Computed values

Q: What does PBE+rVV10L give for MoHf2CN2 (space group P3m1) (under biaxial strain of -0.5% in the (0001) plane)?
A: The V/N is 11.3 Å³/atom.

Q: What does DFT (r2SCAN) give for CuCo (space group P6_3/mmc)?
A: The V/N is 11.3 Å³/atom.

Q: What does AM05 give for Zr2TiVSi4 (space group Pmm2)?
A: The V/N is 15.8 Å³/atom.

Task: estimate the SevenNet-l3i5 (machine-learned potential) result for SrBa2O3 (space group P-3m1) (at a pressure of 2 GPa).
Answer: V/N 20.0 Å³/atom

Q: What does MACE-MPA-0 (machine-learned potential) give for PbMg4P2As2 (space group P4/mmm)?
A: The V/N is 24.5 Å³/atom.

Q: What does DFT (PBEsol) give for ε-HFeO2 (remark: doubtful)?
A: The V/N is 6.8 Å³/atom.
Experiment gives it a volume of 8.19 Å³/atom (diffraction).

Task: estimate the rVV10 result for SnMgO3 (space group I4/mcm).
Answer: V/N 12.4 Å³/atom

Q: What does CHGNet 0.3.0 (machine-learned potential) give for CrNbSe2O10 (space group P4)?
A: The V/N is 13.1 Å³/atom.